{"compound": "cubic rhenium trioxide", "system": "under uniaxial strain of +0.5% in the [111] direction", "method": "r2SCAN+D3(BJ)-ATM", "atomic volume [A^3/atom]": 13.1, "expt.": "unstrained ReO3 (Pm-3m): volume 13.02 Å³/atom (diffraction)"}
{"compound": "Ir2Ni", "space_group": "P-3m1", "system": "under uniaxial strain of -1% in the [11-20] direction", "method": "r2SCAN", "atomic volume [A^3/atom]": 13.1}
{"compound": "BiCuO4", "space_group": "Cmmm", "system": "-0.5% biaxial strain parallel to (001)", "method": "HISS", "remark": "doubtful: it relaxed to a cell whose proportions differ from the given one's by over 8%", "atomic volume [A^3/atom]": 11.0}
{"compound": "In3GaAl2N6", "space_group": "P3m1", "system": "-2.4% biaxial strain in the (0001) plane", "method": "AM05", "atomic volume [A^3/atom]": 12.6}